| crystal | symmetry | case | theory | remark | result | experiment |
|---|---|---|---|---|---|---|
| tungsten tantalum silicide (WTaSi2) | Pmc21 | - | LDA | - | N(E) within ~0.2 eV of E_F 0.616 states/eV per atom | - |
| wurtzite InN | P63mc | -3.6% biaxial strain in the (11-20) plane | GGA-PBEsol | - | V/N 14.9 A^3/atom | unstrained InN (P63mc): volume = 15.39 Å³/atom (diffraction) |
| ZrTiSeS3O2 | - | free-standing 2D crystal, +4% biaxial strain in its plane | LDA | doubtful | conduction band minimum below the vacuum level 4.82 eV | - |
| MoN | C2/m | - | rev-vdW-DF2 | - | average v_F 4.554 10⁵ m/s; E − E(P63/mmc) 286.9 meV atom⁻¹ | - |